Within DFT-LDA, ordered Hf0.75Ti0.25O2 (Pmm2) is found to have a unit cell dimension a of 3.483 Å, a b-axis length of 6.981 Å, a c-axis lattice parameter of 5.072 Å, a density of 9.579 g/cm3 and an avg. NN distance rNN of 1.987 Å.
the Ir-Cu-Al compound IrCu2Al6 (P2/m) (at 16 GPa) was studied in r²SCAN, where its density of electronic states g(E) within roughly 0.2 eV on either side of the Fermi level equals 0.279 states/eV per atom.
Within revPBE, CsCl-type RuZr is found to have a formation energy per atom of -0.65 eV/atom. In experiments on RuZr (Pm-3m), the formation enthalpy is -137 kJ/mol (calorimetry).
Within GGA-PBEsol, niobium zirconium oxide (Nb3ZrO8) (I-42m) (+1.5% biaxial strain in the (110) plane, other dimensions held) is found to have a theoretical bandgap energy of 0.00 eV.
Within GGA-PBE, hafnium oxide (HfO2) (P4_2/nmc) is found to have a cell volume per atom of 11.2 Å³ per atom. In the lab, HfO2 (P21/c) shows a volume of 11.53 Å³/atom (diffraction).
Within HSE06@PBE, strontium antimonide (Sr3Sb4) (Fdd2) is found to have a theoretical bandgap energy of 0.72 eV.
calcium manganese telluride (CaMnTe2) (C2/m) (-2.25% uniaxial strain along [010], other dimensions held) was studied in revPBE, where its largest local spin magnetic moment μ_spin equals 4.522 Bohr magnetons.
Within DFT-LDA, BaGeCl4 (P4/nmm) is found to have a theoretical smallest direct gap of 2.794 eV.
manganese thallium oxide (MnTl2O4) (Fd-3m) was studied in PBE+U, where its largest local spin magnetic moment μ_spin equals 4.570 Bohr magnetons.
Pb2SSe (R-3m) (+0.5% biaxial strain in the (0001) plane) was studied in r²SCAN, where its minimum optical phonon frequency ω_min at the Γ point (imaginary modes negative) equals 27.05 cm^-1.
Within GGA-PBE, sodium iodide (NaI) (Fm-3m) (+0.5% biaxial strain in the (111) plane) is found to have a harmonic average of the effective mass of holes over crystal directions of 0.846 mₑ, a strain energy per atom of 0.147 meV per atom and an average in-plane stress (σxx + σyy)/2 (tensile > 0) of 0.132 GPa.
ordered BaHf0.5Zr0.5O3 (P4/mmm) (at 1.5 GPa) was studied in PET-OMat-S+D3(BJ) (machine-learned potential), where its cell volume per atom equals 14.6 Å³ per atom.